Compound; Symmetry; Case; Functional; Calculated band gap [eV]; experiment
Y3Ga8; Immm, No. 71; -; rev-vdW-DF2; 0.00; -
Lu2Si2O7; C2/m, No. 12; -; HSE06@PBE; 6.59; optical gap 7.15 eV (10 K, exciton peak in synchrotron VUV luminescence excitation)
SrTi2B2O7; R32, No. 155; -; r2SCAN0; 1.70; -
Sr2TiSnO6; P4/mmm, No. 123; -; PBE0; 4.17; -
1T-TaSe2; -; biaxially strained by -1% in the (0001) plane; PBEsol; 0.00; unstrained TaSe2 (2H, P63/mmc): band gap 0 eV (a metal, no gap)
B2NAs; P-6m2, No. 187; -; PBE0@PBE; 1.22; -
Bi2ScIn3Sb2Te12; -; ultrathin sheet, both in-plane lattice constants changed by +1.5%; HSEsol; 0.46; -
Au3Cu3Sb2; Pmm2, No. 25; -; LDA; 0.00; -